Calculated properties

According to r²SCAN, Cs2SbI5 [P4/mmm] has an electron density-of-states effective mass of 0.795 m_0, a minimum directional electron effective mass of 0.041 m_0, an electron effective mass in the heaviest direction of 4.666 m_0, an energy separation to the next conduction band at the CBM of 2.32 eV, a valence-band DOS effective mass of 0.395 m_0 and a lowest hole effective mass in any crystal direction of 0.082 m_0.
According to r²SCAN, FePS [P2_1/c, monoclinic] has an electron density-of-states effective mass of 2.251 m_0, a minimum directional electron effective mass of 1.15 m_0, an electron effective mass in the heaviest direction of 3.71 m_0, an energy separation to the next conduction band at the CBM of 0.54 eV, a valence-band DOS effective mass of 4.75 m_0 and a lowest hole effective mass in any crystal direction of 1.219 m_0.
At the r²SCAN level, SrMgSnS4 [I-4, tetragonal] shows an electron density-of-states effective mass of 0.56 m_0, a minimum directional electron effective mass of 0.59 m_0, an electron effective mass in the heaviest direction of 0.59 m_0, an energy separation to the next conduction band at the CBM of 1.35 eV, a valence-band DOS effective mass of 1.25 m_0 and a lowest hole effective mass in any crystal direction of 1.02 m_0.
According to r2SCAN+rVV10, TlGaSe2 [I4/mcm] has an electron density-of-states effective mass of 0.377 m_0, a minimum directional electron effective mass of 0.265 m_0, an electron effective mass in the heaviest direction of 0.468 m_0, an energy separation to the next conduction band at the CBM of 2.13 eV, a valence-band DOS effective mass of 1.125 m_0 and a lowest hole effective mass in any crystal direction of 0.401 m_0.
At the r²SCAN level, NaNbSe2 [P63/mmc] shows an electron density-of-states effective mass of 2.01 m_0, a minimum directional electron effective mass of 0.42 m_0, an electron effective mass in the heaviest direction of 0.76 m_0, an energy separation to the next conduction band at the CBM of 0.80 eV, a valence-band DOS effective mass of 0.78 m_0 and a lowest hole effective mass in any crystal direction of 0.55 m_0.
At the r2SCAN+rVV10 level, LiYNiSn [F-43m, cubic] shows an electron density-of-states effective mass of 4.43 m_0, a minimum directional electron effective mass of 0.78 m_0, an electron effective mass in the heaviest direction of 0.78 m_0, an energy separation to the next conduction band at the CBM of 2.40 eV, a valence-band DOS effective mass of 1.92 m_0 and a lowest hole effective mass in any crystal direction of 0.34 m_0.
According to r²SCAN, ScSI [Pmmn, orthorhombic] has an electron density-of-states effective mass of 6.22 m_0, a minimum directional electron effective mass of 1.15 m_0, an electron effective mass in the heaviest direction of 4.97 m_0, an energy separation to the next conduction band at the CBM of 0.67 eV, a valence-band DOS effective mass of 0.62 m_0 and a lowest hole effective mass in any crystal direction of 0.23 m_0.
At the r²SCAN level, Ac3InO6 [R-3] shows an electron density-of-states effective mass of 0.38 m_0, a minimum directional electron effective mass of 0.38 m_0, an electron effective mass in the heaviest direction of 0.42 m_0, an energy separation to the next conduction band at the CBM of 1.94 eV, a valence-band DOS effective mass of 10.00 m_0 and a lowest hole effective mass in any crystal direction of 3.19 m_0.
According to r2SCAN+rVV10, dibarium silicide [Pnma, orthorhombic] has an electron density-of-states effective mass of 0.30 m_0, a minimum directional electron effective mass of 0.19 m_0, an electron effective mass in the heaviest direction of 0.73 m_0, an energy separation to the next conduction band at the CBM of 0.74 eV, a valence-band DOS effective mass of 0.65 m_0 and a lowest hole effective mass in any crystal direction of 0.19 m_0.
According to r²SCAN, NaCrGeS4 [Pm, monoclinic] has an electron density-of-states effective mass of 1.00 m_0, a minimum directional electron effective mass of 0.70 m_0, an electron effective mass in the heaviest direction of 2.08 m_0, an energy separation to the next conduction band at the CBM of 1.54 eV, a valence-band DOS effective mass of 4.39 m_0 and a lowest hole effective mass in any crystal direction of 0.49 m_0.
According to r2SCAN+rVV10, half-Heusler ScPtSb has an electron density-of-states effective mass of 2.80 m_0, a minimum directional electron effective mass of 1.06 m_0, an electron effective mass in the heaviest direction of 1.06 m_0, an energy separation to the next conduction band at the CBM of 0.79 eV, a valence-band DOS effective mass of 1.27 m_0 and a lowest hole effective mass in any crystal direction of 0.35 m_0.
According to r²SCAN, Ca5Ge5H2Br14 [P3m1, trigonal] has an electron density-of-states effective mass of 0.13 m_0, a minimum directional electron effective mass of 0.05 m_0, an energy separation to the next conduction band at the CBM of 0.05 eV, a valence-band DOS effective mass of 0.79 m_0, a lowest hole effective mass in any crystal direction of 0.44 m_0 and an energy separation between the highest and second-highest valence bands at the VBM k-point of 0.00 eV.
According to r2SCAN+rVV10, indium monoselenide [R-3m, rhombohedral] has an electron density-of-states effective mass of 0.12 m_0, a minimum directional electron effective mass of 0.09 m_0, an electron effective mass in the heaviest direction of 0.15 m_0, an energy separation to the next conduction band at the CBM of 1.78 eV, a valence-band DOS effective mass of 0.71 m_0 and a lowest hole effective mass in any crystal direction of 0.11 m_0. Measurements on InSe (gamma-rhombohedral, R3m) find a hole mass of 0.17 m_e (along c, quoted measured value from earlier work). Measurements on InSe (phase not stated) find an electron mass of 0.143 m_e.
According to r2SCAN+rVV10, BiCuS2 [Pnma, orthorhombic] has an electron density-of-states effective mass of 1.93 m_0, a minimum directional electron effective mass of 0.33 m_0, an electron effective mass in the heaviest direction of 0.95 m_0, an energy separation to the next conduction band at the CBM of 0.00 eV, a valence-band DOS effective mass of 3.38 m_0 and a lowest hole effective mass in any crystal direction of 1.75 m_0.
According to r²SCAN, LiZnSb [F-43m] has an electron density-of-states effective mass of 1.27 m_0, a minimum directional electron effective mass of 0.29 m_0, an electron effective mass in the heaviest direction of 0.29 m_0, an energy separation to the next conduction band at the CBM of 0.20 eV, a valence-band DOS effective mass of 0.97 m_0 and a lowest hole effective mass in any crystal direction of 0.26 m_0.
At the r²SCAN level, barium tellurite [P-1, triclinic] shows an electron density-of-states effective mass of 2.99 m_0, a minimum directional electron effective mass of 0.87 m_0, an electron effective mass in the heaviest direction of 12.14 m_0, an energy separation to the next conduction band at the CBM of 0.44 eV, a valence-band DOS effective mass of 3.14 m_0 and a lowest hole effective mass in any crystal direction of 0.67 m_0.
At the r2SCAN+D4 level, mercury(II) bromide iodide [P4_2mc, tetragonal] shows an electron density-of-states effective mass of 0.25 m_0, a closest approach in energy of the next band to the lowest conduction band in the vicinity of the CBM of 1.22 eV, a minimum directional electron effective mass of 0.24 m_0, an electron effective mass in the heaviest direction of 0.28 m_0, an energy separation to the next conduction band at the CBM of 1.36 eV and a valence-band DOS effective mass of 2.73 m_0.
At the r²SCAN level, In3O3(BO3) [R3, rhombohedral] shows an electron density-of-states effective mass of 0.28 m_0, a minimum directional electron effective mass of 0.26 m_0, an electron effective mass in the heaviest direction of 0.35 m_0, an energy separation to the next conduction band at the CBM of 3.86 eV, a valence-band DOS effective mass of 7.58 m_0 and a lowest hole effective mass in any crystal direction of 1.80 m_0.
According to r²SCAN, BaGeN2 [I-42d] has an electron density-of-states effective mass of 3.18 m_0, a minimum directional electron effective mass of 0.79 m_0, an electron effective mass in the heaviest direction of 1.21 m_0, an energy separation to the next conduction band at the CBM of 0.29 eV, a valence-band DOS effective mass of 2.97 m_0 and a lowest hole effective mass in any crystal direction of 1.30 m_0.
According to r²SCAN, SnI2·2H2O [I-4m2, tetragonal] has an electron density-of-states effective mass of 2.22 m_0, a minimum directional electron effective mass of 0.16 m_0, an energy separation to the next conduction band at the CBM of 0.02 eV, a valence-band DOS effective mass of 0.76 m_0, a lowest hole effective mass in any crystal direction of 0.09 m_0 and an energy separation between the highest and second-highest valence bands at the VBM k-point of 1.80 eV.
According to r2SCAN+rVV10, KMn4As3 [P4/mmm] has an electron density-of-states effective mass of 6.85 m_0, a minimum directional electron effective mass of 1.81 m_0, an electron effective mass in the heaviest direction of 5.77 m_0, an energy separation to the next conduction band at the CBM of 0.43 eV, a valence-band DOS effective mass of 2.93 m_0 and a lowest hole effective mass in any crystal direction of 0.55 m_0.
At the r2SCAN+U+rVV10 level, lanthanum chromium oxide [R-3c, rhombohedral] shows an electron density-of-states effective mass of 6.36 m_0, a closest approach in energy of the next band to the lowest conduction band in the vicinity of the CBM of 0.00 eV, a minimum directional electron effective mass of 0.95 m_0, an electron effective mass in the heaviest direction of 1.06 m_0, an energy separation to the next conduction band at the CBM of 0.86 eV and a valence-band DOS effective mass of 8.67 m_0.
At the r²SCAN level, CsBa2Ta3O10 [P4/mmm, tetragonal] shows an electron density-of-states effective mass of 0.86 m_0, a minimum directional electron effective mass of 0.30 m_0, an energy separation to the next conduction band at the CBM of 0.72 eV, a valence-band DOS effective mass of 3.63 m_0, a lowest hole effective mass in any crystal direction of 1.32 m_0 and an energy separation between the highest and second-highest valence bands at the VBM k-point of 0.00 eV.
According to r²SCAN, RbBiF4 [P4/mmm, tetragonal] has an electron density-of-states effective mass of 0.56 m_0, a minimum directional electron effective mass of 0.45 m_0, an electron effective mass in the heaviest direction of 0.91 m_0, an energy separation to the next conduction band at the CBM of 3.59 eV, a valence-band DOS effective mass of 4.91 m_0 and a lowest hole effective mass in any crystal direction of 3.70 m_0.
According to r²SCAN, LiLa2FeO6 [R-3, rhombohedral] has an electron density-of-states effective mass of 3.24 m_0, a minimum directional electron effective mass of 2.56 m_0, an electron effective mass in the heaviest direction of 3.41 m_0, an energy separation to the next conduction band at the CBM of 0.35 eV, a valence-band DOS effective mass of 4.57 m_0 and a lowest hole effective mass in any crystal direction of 1.45 m_0.
At the r²SCAN level, SrHfN2 [P4/nmm] shows an electron density-of-states effective mass of 1.05 m_0, a minimum directional electron effective mass of 0.24 m_0, an energy separation to the next conduction band at the CBM of 0.74 eV, a valence-band DOS effective mass of 2.13 m_0, a lowest hole effective mass in any crystal direction of 0.48 m_0 and a maximum eigenvalue of the hole effective-mass tensor of 10.23 m_0.
According to r2SCAN+rVV10, Ag2ZnSnS4 [I-42m] has an electron density-of-states effective mass of 0.15 m_0, a minimum directional electron effective mass of 0.14 m_0, an electron effective mass in the heaviest direction of 0.22 m_0, an energy separation to the next conduction band at the CBM of 2.20 eV, a valence-band DOS effective mass of 1.78 m_0 and a lowest hole effective mass in any crystal direction of 0.79 m_0.
At the r2SCAN+rVV10 level, silver indium telluride [I-42d, tetragonal] shows an electron density-of-states effective mass of 0.07 m_0, a minimum directional electron effective mass of 0.07 m_0, an electron effective mass in the heaviest direction of 0.08 m_0, an energy separation to the next conduction band at the CBM of 1.60 eV, a valence-band DOS effective mass of 0.58 m_0 and a lowest hole effective mass in any crystal direction of 0.39 m_0.
At the r²SCAN level, BaCaS2 [R-3m, rhombohedral] shows an electron density-of-states effective mass of 1.09 m_0, a minimum directional electron effective mass of 0.45 m_0, an electron effective mass in the heaviest direction of 0.45 m_0, an energy separation to the next conduction band at the CBM of 3.44 eV, a valence-band DOS effective mass of 0.92 m_0 and a lowest hole effective mass in any crystal direction of 0.78 m_0.
According to r2SCAN+rVV10, SrHgGeSe4 [Ama2, orthorhombic] has an electron density-of-states effective mass of 0.48 m_0, a minimum directional electron effective mass of 0.40 m_0, an electron effective mass in the heaviest direction of 0.72 m_0, an energy separation to the next conduction band at the CBM of 1.03 eV, a valence-band DOS effective mass of 0.84 m_0 and a lowest hole effective mass in any crystal direction of 0.32 m_0.
According to r²SCAN, bismuth trichloride [Cmcm, orthorhombic] has an electron density-of-states effective mass of 0.66 m_0, a r2SCAN electron effective mass m_n* (minimum over directions) of 0.36 m_0, an electron effective mass in the heaviest direction of 1.63 m_0, an energy separation to the next conduction band at the CBM of 1.06 eV, a valence-band DOS effective mass of 9.47 m_0 and a lowest hole effective mass in any crystal direction of 1.43 m_0.
According to r2SCAN+rVV10, CaSb2S3I2 [C2/m] has an electron density-of-states effective mass of 1.14 m_0, a minimum directional electron effective mass of 0.16 m_0, an electron effective mass in the heaviest direction of 23.08 m_0, an energy separation to the next conduction band at the CBM of 0.55 eV, a valence-band DOS effective mass of 5.36 m_0 and a lowest hole effective mass in any crystal direction of 1.23 m_0.